Calculations on the (11-20) surface of KO3Cl phase II (R3m) (5.7 Å film) with MACE-MPA-0 (machine-learned potential) yield an E_surf of 0.22 J/m2. Experimentally, FeI2 (P-3m1) has an ordered moment of 3.7 μB (for Fe). With r2SCAN+rVV10, we obtain for CdI2-type iron(II) iodide an electronic density of states near the Fermi level (within about 0.4 eV) of 0.759 states/eV per atom and a largest atomic spin magnetic moment of 3.506 Bohr magnetons.